HSE12s predicts that Ag2Zn (I4/mmm) has a lowest zone-center optical phonon frequency (negative if imaginary) of 90.86 cm^-1.

LDA gives B2CSe (I-42d) an atomic volume of 9.5 Å³/atom.

HSE06 gives InGaAlVAs4 (Pm) (+1.6% uniaxial strain along [100]) a calculated bandgap of 1.14 eV.

r2SCAN predicts that tetragonal AlLi₂Se₄Tl (I4̄) ((001)-plane biaxial strain: -3%, cell clamped out of plane) has a calculated smallest direct gap of 1.946 eV.

SevenNet-0 (machine-learned potential) gives monoclinic Cd₆SSeTe₄ (Cm) a polycrystalline shear wave velocity of 1.384 km s⁻¹ and a Θ_D (elastic) of 144.4 K.

HSE06 gives trigonal C₅NbSi₂Ta₂ (P3m1) an atomic volume of 12.5 Å³/atom.

r2SCAN+SOC predicts that tetragonal GaLi₂O₄V (I4̄) has a maximum local spin moment of 1.817 Bohr magnetons and a maximum absolute m_orb over all atomic sites of 0.031 Bohr magnetons.

SevenNet-0 (machine-learned potential) gives MoPt2-type Pt₂W an atomic volume of 15.6 Å³/atom.

rev-vdW-DF2 predicts that orthorhombic ordered Ba₂Zn₀.₅Cd₀.₅ (Cmmm) has a bulk modulus of 15 GPa.

r2SCAN predicts that tetragonal NiO (P4₂/mmc) has an electronic density of states near the Fermi level (within about 0.4 eV) of 0.378 states/eV per atom, a shear modulus (VRH average) of 60.26 GPa, a VRH Young's modulus of 165.3 GPa, a single-crystal elastic constant C11 of 326.4 GPa, a single-crystal elastic constant C12 of 95.06 GPa and a single-crystal elastic constant C13 of 169.7 GPa. Experimentally, NiO (Fm-3m) has a shear modulus of 84 GPa (298 K, fully dense) and a Young's modulus of 231.9 GPa (single crystal, 298 K).

PET-MAD-S 1.6 (machine-learned potential) gives orthorhombic MoTa₃W₄ (Cmmm) a shear modulus (VRH average) of 74.74 GPa, a VRH Young's modulus of 198.5 GPa, a VRH Poisson's ratio of 0.328, a polycrystalline P-wave velocity of 4.119 km s⁻¹, a polycrystalline shear wave velocity of 2.084 km s⁻¹ and a Θ_D (elastic) of 272.8 K.

SG4 gives cubic AuBa₄ (Pm3̄m) an electronic density of states near the Fermi level (within about 0.2 eV) of 0.876 states/eV per atom.

LDA gives 3R graphite (C) ((0001) biaxial strain, ε = -1.2%) an energy difference ΔE with respect to the unstrained lattice of 10.54 meV per atom and an average of the two in-plane principal stresses (tension taken as positive) of -16.70 GPa.

HSE06 predicts that hexagonal AuHf₄N₂Sn (P6̄m2) has a calculated bandgap of 0.00 eV.

PET-OMAD-S (machine-learned potential) predicts that trigonal Al₉Nb₂Ti (P3̄m1) has a bulk modulus of 109 GPa.

SCAN+rVV10 predicts that rhombohedral ordered Mg₀.₂₅Cd₀.₅Zn₀.₂₅Te (R3m) has a formation energy of -0.56 eV per atom.

MACE-MPA-0 (machine-learned potential) gives monoclinic Ge₂Pb₅Si₄Sn (Cm) a polycrystalline shear wave velocity of 1.439 km s⁻¹ and a Θ_D (elastic) of 154.9 K.

r2SCAN predicts that orthorhombic Au₂CuPd₆Zn₃ (Cmmm) (remark: without LO-TO splitting) has a highest phonon wavenumber at q = 0 (without LO–TO splitting) of 218 cm^-1.

SevenNet-l3i5 (machine-learned potential) predicts that Pd5In7 (I4mm) has an atomic volume of 21.3 Å³/atom.

r2SCAN gives Heusler Pd₂ScSn a calculated density of 8.945 g/cm3, a mean nearest-neighbour distance of 2.831 Å, a cell length a of 6.539 Å and a mean distance d_avg of the 12 nearest atoms from the Pd site of 2.977 Å. Experimentally, it has a = 6.502 Å (polycrystal, powder X-ray diffraction).

PET-OMAD-S (machine-learned potential) predicts that Y3Zr2TiN6 (C2/m) has a bulk modulus of 202 GPa.

HSE06 gives monoclinic Ba₄Cl₄ISb (Cm) (+1% strain applied along the [010] axis) a calculated smallest direct gap of 2.363 eV.

PET-OMat-S (machine-learned potential) gives hexagonal CaPRh (P6₃/mmc) a formation energy of -1.00 eV per atom.

optB88-vdW gives monoclinic ordered In₀.₅Ga₀.₅Sb₀.₇₅As₀.₂₅ (C2) a calculated bandgap of 0.00 eV.

r2SCAN gives Ba2IrZnO6 (Fm-3m) (at 12 GPa) (remark: not the ground state; without LO-TO splitting) a highest phonon wavenumber at q = 0 (without LO–TO splitting) of 798 cm^-1.

LDA gives orthorhombic ordered Mg₀.₂₅Cd₀.₅Zn₀.₂₅O (Amm2) a calculated smallest direct gap of 0.387 eV.

LDA gives NaCl-type HgS an atomic volume of 19.8 Å³/atom. Experimentally, HgS (F-43m) has a volume of 25.05 Å³/atom (diffraction).

DD-PBE0 predicts that AlSiS (R-3m) (-0.75% biaxial strain in the (0001) plane) has a calculated bandgap of 1.44 eV.

HSE06 predicts that tetragonal ordered Mg₀.₂Hg₀.₄Zn₀.₄S (I4̄m2) has a calculated density of 5.221 g/cm3, a mean nearest-neighbour distance of 2.432 Å, a cell length a of 3.994 Å, a lattice constant c of 28.58 Å and a mean distance d_avg of the 4 nearest atoms from the S site of 2.458 Å.

r2SCAN predicts that hexagonal AsBaCu (P6̄m2) has a lowest zone-center optical phonon frequency (negative if imaginary) of 98.80 cm^-1.

HSE06 predicts that monoclinic CaCoO₈S₂ (C2/m) has a mean distance d_avg of the 10 nearest atoms from the Ca site of 2.733 Å.

r2SCAN gives tetragonal Cs₂H₄Mg (I4/mmm) ((100) biaxial strain, ε = -2.4%) a lowest zone-center optical phonon frequency (negative if imaginary) of 63.21 cm^-1, an average electronic part of the relative permittivity of 3.446 and a n_∞ (orientational average) of 1.856.